Calculations on Sc2CoAl8 (P4/mmm) with r2SCAN yield a mean atomic volume of 16.4 Å^3/atom.
With HSE06, we obtain for Ba2LaBiO6 (C2/m) a mean atomic volume of 16.9 Å^3/atom.
With HSE06, we obtain for Mg<sub>30</sub>CdZnO<sub>32</sub> (P4/mmm, no. 123) a mean atomic volume of 9.4 Å^3/atom.
Calculations on half-Heusler HfRhSb (F-43m) with HSE06 yield a mean atomic volume of 20.3 Å^3/atom.
With r2SCAN+rVV10, we obtain for L11 PtCu (R-3m, no. 166) a mean atomic volume of 13.4 Å^3/atom.
With r2SCAN, we obtain for Mg<sub>3</sub>Ti<sub>2</sub>O<sub>7</sub> (Cmc2<sub>1</sub>, no. 36) a mean atomic volume of 10.1 Å^3/atom.
As measured, Nd4Sb3 (I-43d) has a volume of 29.72 Å³/atom (diffraction). Calculations on anti-Th3P4-type Nd<sub>4</sub>Sb<sub>3</sub> with r2SCAN+rVV10 yield a mean atomic volume of 30.2 Å^3/atom.
Calculations on CaMgBi (I4/mmm, no. 139) with r2SCAN+rVV10 yield a mean atomic volume of 27.9 Å^3/atom.